Computed values

CsRbBr2 (space group R-3m) by HSE06+BSE => binding energy Eb of the lowest-energy direct exciton 0.989 eV, energy of the first bright exciton 4.459 eV, refractive index n at 589 nm with electron-hole interaction 1.757
ordered TiMoS2.5Te1.5 (space group P3m1), +1.5% uniaxial strain along [1-100] by r2SCAN+D3(BJ)-ATM => average volume per atom 21.6 Å³/atom
YRbTe2 (space group R-3m) by LDA (remark: doubtful: it includes the strain energy of another functional's geometry) => formation energy per atom -1.40 eV per atom
tin monosulfide (SnS) (space group Pnma), +1.2% uniaxial strain along [001] by r2SCAN (remark: doubtful: it relaxed to a cell whose proportions differ from the given one's by over 8%) => total energy per atom referenced to zero strain 0.156 meV/atom, tension-positive uniaxial stress 0.177 GPa
W2V3 (space group Fmmm) by HSE06 => calculated energy gap 0.00 eV
Ti2NbMo5 (space group C2/m) by PBEsol => elastic Debye temperature θD 377.9 K
AgCd2AlSe4 (space group I-42m) by r2SCAN => lowest Γ-point phonon frequency excluding acoustic modes (imaginary reported as negative) 33.78 cm⁻¹, direction-averaged lattice contribution to the thermal conductivity at room temperature 2.062 W/m-K, in-plane (⊥ c) lattice thermal conductivity at room temperature 2.066 W/m-K, c-axis lattice thermal conductivity at room temperature 2.054 W/m-K, isotopically pure lattice thermal conductivity κ_pure at room temperature, averaged over x, y and z 2.072 W/m-K
InSr2SbO6 (space group C2/m) by r2SCAN (remark: doubtful) => hole conductivity effective mass (directional harmonic mean) 1.766 m_0
Sc4P3Se (space group Pm-3m) by optB86b-vdW => density of states N(E) averaged over approximately EF ± 0.2 eV 0.212 states/eV per atom
AlCo5 (space group Cmmm) by MACE-MPA-0 (machine-learned potential) => bulk elastic modulus 169 GPa
SO2 (space group Aea2) by HSE06+D3 (remark: without LO-TO splitting) => ω_max(Γ) 1353 cm⁻¹; vs observed: highest zone-centre phonon 1322 cm⁻¹ (infrared absorption)
SnSc2Te (space group R3m) by PET-MAD-S 1.6 (machine-learned potential) => Hill shear modulus 21.76 GPa, isotropic Young's modulus in the Voigt–Reuss–Hill (VRH) scheme 57.90 GPa, elastic constant C11 71.68 GPa, elastic constant C12 39.62 GPa, elastic constant C13 49.64 GPa, elastic constant C33 107.2 GPa
Ba3GeS4O (space group R3m) by r2SCAN+D3(BJ) => calculated energy gap 3.02 eV; vs observed: Ba3GeS4O (orthorhombic): band gap 3.63 eV
BAl3P3As (space group Pm) by evGW0@r2SCAN => calculated energy gap 1.65 eV
Mo2TiTa (space group Cmmm), on the lattice of TaWMo2 by r2SCAN+D3(BJ)-ATM => density of states N(E) averaged over approximately EF ± 0.2 eV 1.088 states/eV per atom, mean Fermi speed 4.081 10⁵ m/s
Ga4NP2Sb (space group P3m1), +2% uniaxial strain along [1-100] by PBEsol (remark: without LO-TO splitting) => ω_max(Γ) 588 cm⁻¹
Y3MgN (space group Pm-3m) by HSE06 => ν (Hill average) 0.238, longitudinal sound velocity vl (polycrystalline) 5.692 km s⁻¹, S-wave velocity of the polycrystalline material 3.337 km s⁻¹, elastic Debye temperature θD 385.9 K
Cu2Y2Te (space group P-6m2) by LDA => formation energy per atom -0.72 eV per atom
PtTiS2Se2 (space group C2/m) by r2SCAN+rVV10 => average of the 6 shortest interatomic distances from the Ti site 2.512 Å
ordered AlP0.75As0.25 (space group R3m), at 8 GPa by PET-OMAD-S+D3(BJ) (machine-learned potential) => average volume per atom 18.9 Å³/atom
AlN (space group F-43m), -3% uniaxial strain along [110], other dimensions held by r2SCAN => lowest Γ-point phonon frequency excluding acoustic modes (imaginary reported as negative) 679.7 cm⁻¹, average high-frequency dielectric constant 4.218, orientationally averaged refractive index in the long-wavelength limit 2.054; vs observed: unstrained AlN (P63mc): refractive index 2.15 (at 413.3 nm); unstrained AlN (zinc blende, F-43m): electronic permittivity 4.2
TlPbGaH6 (space group P3m1) by PBEsol => calculated lowest direct bandgap 1.501 eV
Au2Ta (space group P6/mmm) by HSE06 => average volume per atom 17.1 Å³/atom
C2BrNO (space group P-1) by HSE06+D3 => lowest Γ-point phonon frequency excluding acoustic modes (imaginary reported as negative) 31.66 cm⁻¹